Simulation summary

With r2SCAN+rVV10, we obtain for Rb₅Cl₂F₃ (space group C2/m) an electron m* at 8° relative to the a axis of 0.47 m₀ and an electron effective mass perpendicular to that direction of 0.46 m₀.
With GW (G0W0 from r2SCAN), we obtain for anti-Ruddlesden-Popper Ba₄Sb₂O (space group I4/mmm) a calculated E_gap of 1.51 eV.
Calculations on Co₄MgO₈ (space group C2/m) with r2SCAN+U yield a modulus of elasticity in shear of 70.8 GPa, a Young's modulus of elasticity of 176 GPa, a Poisson's ratio σ of 0.24, a ρ_calc of 4.91 g/cm³, a modulus of hydrostatic compression of 99.9 GPa and an elastic anisotropy index Aᵁ of 2.1.
Calculations on Ni3Ir3Ga2 (space group Pmmm) with r²SCAN yield a Ni–Ni nearest-neighbor distance of 2.51 Å, a shortest Ni–Ir distance of 2.52 Å and a shortest Ir–Ga distance of 2.53 Å.
With r²SCAN, we obtain for Ga₅Au₂Sr (space group C2/m) a calculated Eg^SOC of 0.00 eV.
With r²SCAN, we obtain for Ti5VRh6 (space group Immm) a ρλ figure of merit along the worst transport axis of 28.6 ×10⁻¹⁶ Ω m².
With r²SCAN, we obtain for InPdMg₆ (space group P4/mmm) an average net Bader charge per Mg atom of 1.29 e, an average net Bader charge per Pd atom of -4.81 e and an average net Bader charge per In atom of -2.91 e.
With r²SCAN, we obtain for Ga₂Zn₃Ca (space group C2/m) an unscreened intraband plasma energy of 4.74 eV, a smallest principal Drude plasma energy ħω_p of 3.29 eV, a lowest plasmon energy of 12.66 eV, a negative of the ratio of the real to the imaginary part of the permittivity at 633 nm of 0.11, a solar absorptance αs (opaque) of 36 % and a daylight transmission at 10 nm thickness of 18 %.
Calculations on C15H12O7 (space group P-1) with HSE06 yield a calculated E_gap of 3.52 eV.
With r2SCAN+rVV10, we obtain for NiP₂S₆ (space group C2) an effective mass of electrons of 1.10 m₀.
With r²SCAN, we obtain for Sc₃TlN₂ (space group P6₃/mmc) a shortest Sc–N distance of 2.19 Å and a shortest Tl–Sc distance of 3.14 Å.
Calculations on YAuTe2 (space group Ima2) with r2SCAN+rVV10 yield a 4d-projected electron count per Y site in the occupied bands of 2.0, a 5d-projected electron count per Au site in the occupied bands of 9.7, a centroid of the occupied Au 5d PDOS (E_VBM = 0) of -4.14 eV, a 5s-projected electron count per Te site in the occupied bands of 1.8, a centroid of the occupied Te 5s PDOS (E_VBM = 0) of -11.05 eV and a 5p-projected electron count per Te site in the occupied bands of 4.5.
Calculations on AuMg₄Sr (space group Pmma) with r²SCAN yield a 5d-projected electron count per Au site in the occupied bands of 9.8 and a barycentre of the filled part of the Au 5d band referenced to the Fermi energy of -5.21 eV.
Calculations on PtNi₂CoSc₄ (space group R-3m) with r²SCAN yield a bulk modulus B0 of 117 GPa.
Calculations on K₂SiSeS₂ (space group C2/m) with HSE06 yield a calculated E_gap of 3.53 eV.
With r²SCAN, we obtain for BiRuAs (space group P2₁/c) an average volume per atom of 21.2 Å^3/atom.
As measured, AlGaO3 (alloy, R-3c) has a band gap of 6.45 eV (film, XPS energy-loss onset). With GW (G0W0 from r2SCAN), we obtain for AlGaO₃ (space group R32) a calculated Eg^dir of 7.22 eV, a spectral weight of the quasiparticle peak at the VBM of 0.80, a Z_CBM of 0.85, a calculated Eg^SOC of 7.06 eV and a calculated smallest direct gap including spin–orbit coupling (SOC) of 7.22 eV.
With r²SCAN, we obtain for Pd8GaAs2 (space group Immm) an EFG Vzz (Ga) of 4.83 ×10²¹ V/m², an EFG asymmetry parameter η at the Ga site of 0.80, a magnitude of CQ(Ga) of 20.0 MHz, a highest nuclear quadrupole resonance frequency of gallium of 11.0 MHz, an EFG Vzz (As) of 2.76 ×10²¹ V/m² and an EFG asymmetry parameter η at the As site of 0.07.
With r²SCAN, we obtain for Rh₆CoCr (space group P4/mmm) a ΔHf of -0.07 eV atom⁻¹.
Calculations on FrY5Te8 (space group C2/m) with r2SCAN+rVV10 yield a 4d-projected electron count per Y site in the occupied bands of 1.8, a 5s-projected electron count per Te site in the occupied bands of 1.7, a centroid of the occupied Te 5s PDOS (E_VBM = 0) of -10.30 eV, a 5p-projected electron count per Te site in the occupied bands of 4.7 and a centroid of the occupied Te 5p PDOS (E_VBM = 0) of -1.85 eV.
With r²SCAN, we obtain for Pd₂Ge (space group Pnma) a perceptual lightness L* of 80, a colour parameter a* of -3, a b* (CIELAB color) of 5 and a chroma in the CIE L*a*b* colour space of 6.
With r2SCAN+rVV10 shifted to the HSE06 gap, we obtain for SnCsS₃ (space group P-1) a photon energy at which the direct absorption coefficient reaches 1 μm⁻¹ of 2.93 eV, a calculated absorption threshold measured from the band-gap energy of 0.21 eV, a photon energy at which the direct absorption coefficient reaches 10 μm⁻¹ of 3.53 eV, an α at 589 nm (direct transitions only) of 0.00 per μm and an ideal solar cell efficiency for a 0.5 μm thick absorber with direct absorption only of 4.7 %.
Calculations on GaV₈C₄ (space group C2/m) with r²SCAN yield a 3d-projected electron count per V site in the occupied bands of 3.9, a barycentre of the filled part of the V 3d band referenced to the Fermi energy of -2.41 eV, a 4s-projected electron count per Ga site in the occupied bands of 1.2, a barycentre of the filled part of the Ga 4s band referenced to the Fermi energy of -6.93 eV, a 4p-projected electron count per Ga site in the occupied bands of 2.6 and a barycentre of the filled part of the Ga 4p band referenced to the Fermi energy of -2.92 eV.
Calculations on Nb₂La₃N₆ (space group I4/mmm) with r²SCAN yield a real dielectric function ε1(633 nm) of 8.7 and an imaginary part of the relative permittivity at 633 nm of 1.5.
Calculations on MgBr₂·9H₂O (space group C2/c) with r2SCAN+rVV10 yield a hole effective mass along [010] of 28 m₀ and a hole eff. mass (4° from a) of 48 m₀.
Calculations on RbLiHgS2 (space group I-4m2) with r2SCAN+rVV10 yield a magnitude of CQ(Li) of 0.040 MHz, a highest nuclear quadrupole resonance frequency of lithium of 0.020 MHz, an EFG Vzz (S) of -9.09 ×10²¹ V/m², an EFG asymmetry parameter η at the S site of 0.82, a magnitude of CQ(S) of 15.2 MHz and a highest nuclear quadrupole resonance frequency of sulfur of 8.44 MHz.
With r2SCAN+rVV10, we obtain for C₆H₉F₆NdO₉ (space group P-1) a bulk modulus B0 of 22 GPa.
Calculations on Rh₅SrAs₂ (space group Immm) with r²SCAN yield an absorption cross section per particle volume (C_abs/V) for a small sphere immersed in water, 400 to 700 nm of 17 μm²/μm³ and an absorption cross section per particle volume (C_abs/V) for a small sphere immersed in water, 700 to 1350 nm of 4.6 μm²/μm³.
Calculations on Fr3CoF6 (space group P-1) with HSE06 yield a calculated Eg^dir of 4.20 eV and a calculated Eg^SOC of 4.14 eV.
With r2SCAN+rVV10, we obtain for DyPmRb₂Se₄ (space group P2/m) an average net Bader charge per Rb atom of 0.79 e, an average net Bader charge per Pm atom of 1.88 e, an average net Bader charge per Dy atom of 1.91 e and an average net Bader charge per Se atom of -1.34 e.
Calculations on AlAg₁₂Mg₃ (space group P4/mmm) with r²SCAN yield an EFG Vzz (Al) of -0.31 ×10²¹ V/m², an EFG asymmetry parameter η at the Al site of 0.00, a magnitude of CQ(Al) of 1.09 MHz and a highest nuclear quadrupole resonance frequency of aluminum of 0.327 MHz.
Calculations on ZnNiY (space group Pmma) with r²SCAN yield a DOS at EF of 0.62 per eV per atom.